DFT results

[rVV10] Sc2SSeTe (P2_1/m, no. 11): calculated smallest direct gap = 0.741 eV
[HSE06 hybrid DFT] Mo3WIr2Cu2 (C222, no. 21): energy of formation = 0.15 eV/atom
[HSE06 hybrid DFT] cesium hexafluoroantimonate (Fm-3m, no. 225): volume = 29.3 Å³/atom; vs experiment: CsSbF6 (R-3): volume = 18.62 Å³/atom (diffraction)
[r2SCAN meta-GGA] Sn2AlNbO6 (Pmm2, no. 25): energy of formation = -2.26 eV/atom
[HSE06 hybrid DFT] NbRhBi (F-43m, no. 216): calculated band gap = 0.00 eV
[HSE06 hybrid DFT] scandium oxysulfide (C2/c, no. 15): calculated band gap = 3.76 eV
[HSE06 hybrid DFT] CaMnRhP2 (I-4m2): bulk modulus = 109 GPa
[r2SCAN meta-GGA] TiAl3-type Pd3In, +2.25% [110] uniaxial strain: mean transverse strain = -0.856 %
[r2SCAN meta-GGA] Zr2CS MAX phase (P63/mmc), +3% biaxial strain in the (10-10) plane, other dimensions held: electron-phonon coupling constant λ = 0.175, electrons' mean free path at 300 K = 16.08 nm
[DFT (PBEsol)] Li2BaSnTe2Se2 (Fmm2, no. 42): mean electron mass = 0.36 m_e
[DFT-LDA] Ga4BP4Sb (R3m, no. 160): density of states within about 0.2 eV of the Fermi level = 0.116 states/eV per atom
[r2SCAN meta-GGA] BaSrCa2P2O (I4mm), -0.5% uniaxial strain along [001]: lowest optical phonon at the zone centre (negative if imaginary) = 82.09 cm⁻¹
[vdW-DF2] Al2SnSe (I-42d, no. 122), ε_biax = +1% in the (110) plane: energy relative to the unstrained cell = 0.640 meV/atom, mean in-plane stress, positive in tension = 0.747 GPa
[MACE-MPA-0+D3(BJ) (machine-learned potential)] wurtzite cadmium selenide, +1% [1-100] uniaxial strain: volume = 29.0 Å³/atom; vs experiment: unstrained CdSe (P63mc): volume = 28.05 Å³/atom (diffraction)
[DFT (PBEsol)] Zr3TiCo4Si4 (I4mm, no. 107): bulk modulus = 176 GPa
[vdW-DF3-opt1] thallium(I) selenide (P-3m1, no. 164): volume = 31.3 Å³/atom
[PET-MAD-S 1.6 (machine-learned potential)] PbZn3S2Se2 (Pm), on the lattice of HgZn3S2Se2 (remark: without LO-TO splitting): top optical phonon = 346 cm-1
[GW (G0W0 from r2SCAN)] CaLi2SiSTe3 (Cm, no. 8): calculated band gap = 2.34 eV
[DFT (PBEsol)] GePb4C (Cm, no. 8): volume = 28.7 Å³/atom
[r2SCAN+rVV10] Ta5Cr (P4/mmm, no. 123): density of states within about 0.2 eV of the Fermi level = 1.185 states/eV per atom
[HSE06 hybrid DFT] pyrochlore Lu2V2O7 (Fd-3m), at 6 GPa: largest spin moment on one atom = 0.871 μB; vs experiment: Lu2V2O7 (Fd-3m) at ambient pressure: ordered moment = 0.97 μB (powder, for V, 5 K, SQUID saturation moment per V)
[DFT (PBEsol)] GaAl3N4 (Cm, no. 8), ε_biax = -1% in the (001) plane: volume = 10.6 Å³/atom
[DFT (PBEsol)] Mg6AgGa (I4/mmm): phonon-limited resistivity at 300 K = 8.3 μΩ cm
[r2SCAN+D3(BJ)] Mg3CdSSeTe2 (Cm), at 3 GPa: mean electronic relative permittivity = 5.065, long-wavelength refractive index (mean over directions) = 2.251